{"formula": "NiO", "sg": "Fm-3m", "case": "double counting: following, kelvin: 600", "xc": "r2SCAN+DMFT at 600 K, paramagnetic", "Eg (DMFT, paramagnetic) [eV]": 5.0, "max. long-lived local moment mz (DMFT, PM phase) [Bohr magnetons]": 1.88, "largest DMFT instantaneous local moment m_inst along the spin quantisation axis [Bohr magnetons]": 1.91, "measured": "NiO (rock salt, Fm-3m): band gap = 4.1 eV (ceramic, diffuse reflectance spectroscopy)"}
{"formula": "Fe5Al6", "sg": "Immm", "case": "double counting: fixed, kelvin: 600", "xc": "r2SCAN+DMFT at 600 K with a fixed double counting, paramagnetic", "Eg (DMFT, paramagnetic) [eV]": 0.0, "max. long-lived local moment mz (DMFT, PM phase) [Bohr magnetons]": 1.61}
{"formula": "TiMn2", "sg": "P6_3/mmc", "case": "j: 1.0, double counting: fixed, kelvin: 600", "xc": "r2SCAN+DMFT at 600 K with J = 1 eV and a fixed double counting, paramagnetic", "Eg (DMFT, paramagnetic) [eV]": 0.0, "max. long-lived local moment mz (DMFT, PM phase) [Bohr magnetons]": 1.58, "largest DMFT instantaneous local moment m_inst along the spin quantisation axis [Bohr magnetons]": 2.68}
{"formula": "antiperovskite Mn3ZnN", "case": "double counting: fixed, kelvin: 600", "xc": "r2SCAN+DMFT at 600 K with a fixed double counting, paramagnetic", "Eg (DMFT, paramagnetic) [eV]": 0.0, "largest DMFT instantaneous local moment m_inst along the spin quantisation axis [Bohr magnetons]": 3.01}